Computed values

In2GaAlO6 in R3 | MACE-MPA-0 (machine-learned potential) | average volume per atom: 11.0 Å^3/atom
cubic Cu2TaTi in Fm-3m | MACE-MPA-0 (machine-learned potential) | average volume per atom: 14.6 Å^3/atom
orthorhombic WTaN2 in Pmm2, -0.5% (010) biaxial strain | MACE-MPA-0 (machine-learned potential) | average volume per atom: 10.3 Å^3/atom
monoclinic NbTaC2 in Cm, uniaxial strain ∥ [001]: -1% | DFT (PBEsol) | average volume per atom: 10.9 Å^3/atom
trigonal LiNaO2 in P3m1 | PBE+D3(BJ)-ATM | average volume per atom: 10.4 Å^3/atom
Ti3Al5 in Pmmm | DFT (PBEsol) | average volume per atom: 15.6 Å^3/atom
CsCd13 in Fm-3c | DFT (PBEsol) | average volume per atom: 23.4 Å^3/atom
2H-WTe2 in P63/mmc | r2SCAN+rVV10 | average volume per atom: 25.7 Å^3/atom
monoclinic InCu2YO4 in C2/m | PBE+U | average volume per atom: 15.1 Å^3/atom
orthorhombic In6P5As in C222, +2% (001) biaxial strain | GFN1-xTB (tight binding) | average volume per atom: 27.2 Å^3/atom
trigonal PbMgAs2 in P3m1 | PBEsol+D3 | average volume per atom: 28.0 Å^3/atom
rhombohedral WGa3In3O12 in R3 | DFT (PBEsol) | average volume per atom: 11.3 Å^3/atom
argutite (GeO2), uniaxial strain ∥ [001]: +0.75% | PET-OMAD-S (machine-learned potential) | average volume per atom: 9.4 Å^3/atom; vs observed: unstrained GeO2 (P42/mnm): volume = 9.21 Å³/atom (diffraction)
orthorhombic TaZrSi2 in Pmc2_1 | DFT (PBE) | average volume per atom: 16.5 Å^3/atom
tetragonal TiWO4 in P-42_1m, +4.5% (001) biaxial strain | DFT (PBEsol) | average volume per atom: 11.4 Å^3/atom
hexagonal close-packed Al, +1% (0001) biaxial strain | DFT (PBE) | average volume per atom: 16.8 Å^3/atom; vs observed: unstrained Al (Fm-3m): volume = 16.60 Å³/atom (diffraction)
trigonal InAlP2 in P3m1 | MACE-MPA-0 (machine-learned potential) | average volume per atom: 21.9 Å^3/atom
cubic InK3Cl6 in Fm-3m | r2SCAN meta-GGA | average volume per atom: 31.8 Å^3/atom; vs observed: InK3Cl6 (P21/c): volume = 27.65 Å³/atom (295 K, diffraction)
orthorhombic V2WHfO8 in Cmmm, ↑↓↑↓ spin stacking of (001) planes | DFT (PBE) | average volume per atom: 11.2 Å^3/atom
tetragonal AlLaSi in I4_1md, -1.2% (001) biaxial strain | DFT-LDA | average volume per atom: 21.5 Å^3/atom
monoclinic Sn3GeO4 in P2_1 | DFT-LDA | average volume per atom: 16.9 Å^3/atom
rhombohedral GaP in R-3m | r2SCAN meta-GGA | average volume per atom: 20.6 Å^3/atom; vs observed: GaP (F-43m): volume = 20.24 Å³/atom (diffraction)
AlH3 in R-3c | DFT (PBEsol) | average volume per atom: 8.0 Å^3/atom; vs observed: AlH3 (Pnnm): volume = 9.52 Å³/atom (293 K, diffraction)
cubic Al7Pt3 in Im-3m, -2% (110) biaxial strain | MEAM (force field) (remark: doubtful: the cells may differ in a second way, such as a distortion that only some of them made, so their differences needn't come from the stated change) | average volume per atom: 17.8 Å^3/atom
tetragonal SnSi5 in I-4m2 | DFT (PBE) | average volume per atom: 22.7 Å^3/atom
rhombohedral CoFeC2O6 in R-3, -1.6% (0001) biaxial strain | SevenNet-l3i5 (machine-learned potential) | average volume per atom: 9.8 Å^3/atom
orthorhombic ZnNi4O5 in Immm, -1.5% (001) biaxial strain | rigid-ion Morse (force field) | average volume per atom: 9.0 Å^3/atom
Ru4GeSi in P-6m2 | MACE-MPA-0 (machine-learned potential) | average volume per atom: 13.7 Å^3/atom
monoclinic Ta2AlLaS8 in Cm, -1% (001) biaxial strain | PET-OMat-S (machine-learned potential) | average volume per atom: 23.9 Å^3/atom
Ti3Ta3Al2C4 in P3m1, +0.5% biaxial strain in the (10-10) plane | MACE-MPA-0 (machine-learned potential) | average volume per atom: 12.9 Å^3/atom
trigonal Ca2BaAs2 in P-3m1 | DFT (PBE) | average volume per atom: 33.8 Å^3/atom
hcp Cu | SCAN | average volume per atom: 11.4 Å^3/atom; vs observed: Cu (Fm-3m): volume = 11.81 Å³/atom (diffraction)